Computed values

CaPt3O6 (space group Cmmm); DFT-r2SCAN; mean linear thermal expansion coefficient at 300 K within the full quasi-harmonic approximation (r2SCAN) 5.3 ×10⁻⁶ K⁻¹; absolute ratio of negative- to positive-Grüneisen mode contributions to thermal expansion at 300 K, calculated with r²SCAN 2 %; lattice heat conductivity over linear thermal expansivity (λ_lat/α) at 300 K with the r2SCAN functional 8.21 MW/m
(As2)(As4S4) (space group P-4m2), (001) surface; r2SCAN+rVV10; surface energy σ 0.1 J/m^2
AlNb6Ta (space group Pmm2, No. 25), (110) face; DFT-r2SCAN; surface energy σ 2.5 J/m^2
Bi2PbS4 (space group R-3m, No. 166), wavelength: 800, thickness: 800, diameter: 10, bias: 2.8, gap: HSE06, bands: hse06; HSE06, with r2SCAN's spin-orbit correction; theoretical photodiode band gap 0.75 eV
Bi2FeTa3O12 (space group Pc); r2SCAN+U (remark: without LO-TO splitting); top zone-centre optical mode 895 cm⁻¹
lithium bismuthate (space group R-3, No. 148); DFT-r2SCAN (remark: without LO-TO splitting); top zone-centre optical mode 560 cm⁻¹
hafnium nitride (space group P63/mmc, No. 194), wavelength: 633, thickness: 10; PBEsol, for the best-conducting or the mean polarisation; E_pl of the lowest plasmon mode (best-conducting or average polarization) 3.21 eV
TlAuS2 (space group I-42d), (100) surface; r2SCAN+rVV10; E_vac − E_VBM 5.0 eV
Al2Ca3Sb4 (space group Pnnm, No. 58); DFT-HSE06; enthalpy of formation -0.8 eV atom⁻¹
TaCrTb2O7 (space group P4122, No. 91); r2SCAN+U (remark: 4f moments left out; the magnetic order is undecided); largest atomic magnetic moment 2.44 μ_B; magnetisation μ_0M 0.26 T; lowest energy among non-FM spin configurations, referenced to FM -1 meV per magnetic atom
Ba5C24F8 (space group P3); DFT-r2SCAN; average volume per atom 13 A^3/atom
SnPb3Dy12B4 (space group Im-3m, No. 229); DFT-r2SCAN; density 9.00 g/cm^3; ΔE vs. competing phases 40 meV/atom; N(E_F) 0.25 per eV per atom
PdBaP2O7 (space group C2/c, No. 15); r2SCAN+rVV10; enthalpy of formation -2.4 eV atom⁻¹
Be4PdLi (space group F-43m, No. 216), spin-orbit: if heavy; DFT-r2SCAN; minimum over directions of the phonon-limited resistivity ρ at 300 K (r2SCAN, with SOC correction if any) 12.30 uOhm cm; resistivity along the most resistive direction divided by that along the least resistive (r²SCAN, any spin-orbit correction included) 1.00; phonon-limited resistivity at 77 K from the Ziman formula (r2SCAN, including any spin-orbit correction) 0.70 uOhm cm; phonon-limited TCR at 300 K 0.501 % per K; Drude relaxation time at 300 K (r2SCAN, with any spin-orbit correction) 11.5 fs; ω_p (r2SCAN + SOC correction, if any) 5.88 eV
NbMg6O8 (space group Cmmm, No. 65); DFT-r2SCAN; average volume per atom 10 A^3/atom
Al2CoHf (space group Cmcm, No. 63), (021) face, no spin; DFT-r2SCAN; surface energy σ 2.2 J/m^2
AlBe3CuTe5 (space group P1, No. 1); r2SCAN+rVV10; density 5.17 g/cm^3; ΔE vs. competing phases 15 meV/atom; energy of cohesion 3.61 eV atom⁻¹
BeInAlS4 (space group I-4), bands: hse06, direction: fastest, kelvin: 300, field: 100, length: 50, height: 0.67; ensemble Monte Carlo (on r2SCAN's valleys corrected by HSE06, with an input set by hand) (remark: with an input chosen by hand); average electron velocity over the first 50 nm at 100 kV/cm 1.20 10⁷ cm/s; electron drift mobility in the field direction from Monte Carlo simulation 240 cm²/(V s)
In3Li2Si2As (space group Imm2, No. 44); r2SCAN with the gap of HSE06, with independent particles; Im(ñ) of the film at 365 nm 2.57; film refractive index at 365 nm 4.01
manganese(II) sulfide (space group P63/mmc, No. 194); DFT-HSE06; frequency of the highest optical mode at Γ calculated with the HSE06 hybrid functional, neglecting LO–TO splitting 297 cm⁻¹; maximum IR mode intensity calculated with HSE06 637 km/mol per formula unit; HSE06 total integrated infrared absorption intensity per unit volume 27.18 km/mol per Å³; fraction of the total IR intensity in the strongest line (HSE06) 67 %; frequency ω of the mode with the highest IR intensity at the HSE06 level 188 cm⁻¹; vs experiment: MnS (rock salt, Fm-3m): highest zone-centre phonon 185 cm⁻¹ (infrared reflectance)
Fe5O8 (space group P4332, No. 212); DFT-r2SCAN; enthalpy of formation -1.6 eV atom⁻¹
Ti2CBr2 (space group P-3m1, No. 164); r2SCAN+D4; density 5.13 g/cm^3; ΔE vs. competing phases -27 meV/atom; N(E_F) 0.24 per eV per atom
chromium nitride (space group P-6m2, No. 187); DFT-r2SCAN; magnetic moment per atom 0.0 μ_B/atom
SbAsSe3 (space group P21/c); DFT-r2SCAN; bulk modulus B_0 13 GPa
ordered CuSe0.5S0.5 (space group P4/nmm, No. 129); DFT-r2SCAN; density 5.30 g/cm^3; ΔE vs. competing phases 126 meV/atom; energy of cohesion 3.44 eV atom⁻¹; N(E_F) 0.79 per eV per atom
SnHgBa (space group P63/mmc, No. 194), (10-11) face; DFT-r2SCAN; surface energy σ 0.6 J/m^2
WVO5 (space group Pnma, No. 62); r2SCAN+U; magnetic moment per atom 0.0 μ_B/atom
ReWTi2 (space group Fm-3m, No. 225), (221) face; DFT-PBEsol; surface energy σ 2.9 J/m^2
Cr12GaN6 (space group R-3, No. 148); DFT-PBEsol; enthalpy of formation -0.4 eV atom⁻¹
PbCu2O2 (space group C2/c), temperature: 300; Boltzmann equation in PET-OMat, on a structure that the potential relaxed and DFT didn't; κ_C/(κ_P + κ_C) at 300 K (phonon BTE, ML potential) 6.59 %; proportion of heat-carrying phonon scattering due to 4-phonon interactions at 300 K (Peierls-Boltzmann equation, machine-learning force field) 21.5 %; phonon mean free path at 50% cumulative lattice thermal conductivity at 300 K (BTE, machine-learning potential) 17.7 nm; 300 K lattice thermal conductivity (LTC) along a from the Peierls–Boltzmann equation using a machine-learned potential 2.15 W/(m K); κ_lat along the b axis at 300 K from the phonon Boltzmann equation with a machine-learned potential 2.18 W/(m K); lattice thermal conductivity κ_L in the c direction at 300 K from the phonon BTE with a machine learning interatomic potential 2.22 W/(m K)
Zn9Fe4 (space group I-43m, No. 217); DFT-r2SCAN; shear modulus μ 52 GPa; elastic modulus 135 GPa
NaCuSi (space group Pnma), (111) surface; DFT-r2SCAN; work function φ 2.7 eV